Compound & Symmetry & System & Method & Remark & Calculated band gap [eV] & lab value \\
\hline
rhombohedral CdHg$_{3}$Te$_{7}$Zn$_{3}$ & No. 160 & under biaxial strain of -2.4% in the (0001) plane & HSE06 hybrid DFT & - & 0.72 & - \\
tetragonal Pt$_{5}$SbSn & No. 123 & - & r2SCAN meta-GGA & - & 0.00 & - \\
C3Br6 & P-1 & - & vdW-DF2 & - & 2.18 & - \\
Y2BiO2 & I4/mmm & +2.4% uniaxial strain along [100] & HSE06 hybrid DFT & - & 0.00 & unstrained Y2BiO2 (I4/mmm): band gap = 0 eV (a metal, no gap) \\
monoclinic BiPSr$_{2}$Zn & No. 11 & - & DFT (PBEsol) & - & 0.24 & - \\
monoclinic InS$_{2}$Sc & No. 3 & - & DFT (PBEsol) & - & 0.00 & - \\
tetragonal AgIn$_{3}$P$_{2}$Te$_{2}$ & No. 115 & - & CAM-B3LYP & - & 3.30 & - \\
hexagonal Cl$_{3}$CsHf & No. 194 & - & DFT (PBEsol) & - & 0.00 & - \\
cubic F$_{6}$NaTa & No. 225 & under biaxial strain of +3% in the (111) plane & DD-r2SCANH & - & 13.09 & - \\
Ti2Ag & Cmcm & - & HSE06 hybrid DFT & - & 0.00 & - \\
ZrGa3 & I4/mmm & - & DFT (PBEsol) & - & 0.00 & - \\
GaB2As2Sb & Imm2 & +1% biaxial strain in the (100) plane & DFT-LDA & - & 0.00 & - \\
monoclinic C$_{4}$OS$_{5}$ & No. 7 & P = 8 GPa & HSE06+D3 & - & 1.88 & - \\
tetragonal Ag$_{2}$BaGeSi & No. 107 & - & HSE03 & - & 0.00 & - \\
orthorhombic FeMn$_{4}$Ni$_{3}$ & No. 47 & - & DFT (PBEsol) & - & 0.00 & - \\
Nb6FeAl2 & P-62m & - & r2SCAN+rVV10 & - & 0.00 & - \\
ScInPbCl6 & P312 & - & HSE06 hybrid DFT & - & 4.33 & - \\
tetragonal IrTa$_{2}$W$_{2}$ & No. 139 & - & DFT (PBEsol) & - & 0.00 & - \\
MgSn2Zn3O6 & P4mm & - & rev-vdW-DF2 & - & 0.34 & - \\
orthorhombic Bi$_{2}$O$_{2}$S & No. 58 & P = 6 GPa & DFT (PBEsol) & - & 0.74 & - \\
orthorhombic O$_{3}$PbZr & No. 38 & +1.5% shear, axes [100] and [010] & RS-DDH+SOC & - & 3.69 & - \\
C3H7NO2S & P212121 & - & HSE06+D3(BJ) & - & 6.17 & optical gap = 4.62 eV (powder, UV transmission in KBr pellet) \\
SnGe3Si6 & Imm2 & +2.25% shear strain between [001] and [010] & HSE06 hybrid DFT & - & 0.69 & - \\
In$_2$AlGaSe$_4$ & P1 & - & HSE06 hybrid DFT & - & 0.70 & - \\
tetragonal Au$_{2}$MnSc & No. 123 & - & PBEsol+SOC & not the ground state & 0.00 & - \\
MnW3Co8 & P-4m2 & - & HSE12 & - & 0.00 & - \\
trigonal NbSe$_{7}$TeW$_{3}$ & No. 156 & - & HSE06+D3(BJ) & - & 0.00 & - \\
Cd6ZnS2Se5 & R3m & -1.2% biaxial strain in the (0001) plane & HSE06 hybrid DFT & - & 1.59 & - \\
triclinic OSe$_{3}$Te & No. 1 & under biaxial strain of +3% in the (001) plane & TASK & - & 1.68 & - \\
chalcopyrite As$_{2}$GeMg & - & - & r2SCAN meta-GGA & - & 1.22 & - \\
rhombohedral BrCa$_{4}$HN$_{2}$ & No. 166 & cell parameters taken from Sr$_{4}$N$_{2}$HBr & LAK & - & 2.75 & - \\
triclinic C$_{12}$H$_{12}$N$_{2}$Te$_{2}$ & No. 2 & -1.5% [001] uniaxial strain & EV93 & - & 1.63 & - \\